| Compound | Space group | Case | experimental value | Functional | Result |
|---|---|---|---|---|---|
| Lu<sub>2</sub>GeO<sub>5</sub> | #15 | - | - | HSE06 hybrid DFT | net spin moment 0.00 μ_B/atom |
| ScInSe<sub>3</sub> | #160 | - | - | HSE06 hybrid DFT | computed electronic band gap 1.80 eV |
| SrMgO<sub>2</sub> | #62 | - | - | HSE06 hybrid DFT | computed E<sub>g</sub> (direct) 4.69 eV; bandgap calculated with spin–orbit coupling (SOC) 4.69 eV |
| V<sub>4</sub>AlGeC<sub>2</sub> | #187 | - | - | DFT (PBEsol) | volume per atom 11.6 Å3/atom |
| Nb<sub>2</sub>Ni<sub>3</sub>Si Laves phase | - | (11-21) surface plane | - | r2SCAN meta-GGA | surface formation energy 2.67 J m-2 |
| Tb<sub>2</sub>Ni<sub>2</sub>Zn | #71 | (112) surface plane, no spin | - | r2SCAN meta-GGA | electron work function 3.37 eV |
| Ba<sub>3</sub>SrNb<sub>2</sub>O<sub>9</sub> | #176 | (10-14) surface plane | - | G0W0 from r2SCAN, with the vacuum from r2SCAN | E<sub>vac</sub> − E<sub>VBM</sub> at the G0W0 level 6.71 eV; G0W0 electron affinity 0.94 eV |
| TiRhCu<sub>2</sub> | #99 | (001) surface plane | - | r2SCAN+rVV10 | surface formation energy 2.08 J m-2 |
| Pb<sub>15</sub>Zr<sub>16</sub>TiO<sub>48</sub> | #1 | no spin | - | r2SCAN meta-GGA | crystal density 7.68 g/cm^3; cohesive energy 6.16 eV/atom |
| Yb3Ge5 | P-62m | (11-21) surface | - | r2SCAN meta-GGA | surface formation energy 0.84 J m-2 |
| RbNa2NbO4 | I-42m | - | - | r2SCAN meta-GGA | net spin moment 0.00 μ_B/atom |
| Sr<sub>2</sub>Pt<sub>3</sub> | #64 | (131) surface plane | - | r2SCAN meta-GGA | surface formation energy 1.01 J m-2 |
| double perovskite Sr<sub>2</sub>AlSbO<sub>6</sub> | - | - | - | r2SCAN+rVV10 | crystal density 5.99 g/cm^3; energy relative to the most stable decomposition products -53 meV/atom; cohesive energy 5.62 eV/atom |
| V5GeSi2 | I4/mcm | - | - | DFT (PBEsol) | K<sub>0</sub> 198 GPa |
| Mn2CrSbO6 | P21/c | - | volume = 10.63 Å³/atom (300 K, diffraction) | r2SCAN+U+rVV10 | volume per atom 10.6 Å3/atom |
| Au<sub>2</sub>Al<sub>2</sub>Te<sub>3</sub>Se | #5 | - | - | r2SCAN+rVV10 | net spin moment 0.00 μ_B/atom |
| CuScSe2 | P3m1 | - | - | HSE06 hybrid DFT | computed E<sub>g</sub> (direct) 2.26 eV; bandgap calculated with spin–orbit coupling (SOC) 1.46 eV |
| CaNb<sub>4</sub>O<sub>6</sub> | #123 | - | - | HSE06 hybrid DFT | volume per atom 12.5 Å3/atom |
| RuVTe<sub>3</sub> | #11 | compare: mixture | - | PBEsol against the same mixture relaxed again | formation energy with respect to competing phases (PBEsol) 105 meV/atom |
| K2Ag4S3 | C2/m | - | - | r2SCANh | computed E<sub>g</sub> (direct) 0.94 eV; bandgap calculated with spin–orbit coupling (SOC) 0.93 eV; crystal density 4.88 g/cm^3; energy relative to the most stable decomposition products -10 meV/atom |
| Tb3Se4 | I-43d | (110) surface | - | r2SCAN+rVV10 | surface formation energy 0.78 J m-2 |
| HfBeTl | #63 | - | - | r2SCAN+rVV10 | crystal density 12.07 g/cm^3; energy relative to the most stable decomposition products 133 meV/atom; cohesive energy 4.37 eV/atom; electronic density of states at the Fermi level N(E<sub>F</sub>) 0.46 per eV per atom |
| NbIn<sub>31</sub>Sn<sub>16</sub>S<sub>16</sub> | #3 | - | - | r2SCAN+rVV10 | K<sub>0</sub> 45 GPa |
| Ag<sub>2</sub>Al<sub>2</sub>SeS<sub>3</sub> | #5 | (30-1) surface plane | - | r2SCAN+rVV10 | surface formation energy 0.70 J m-2 |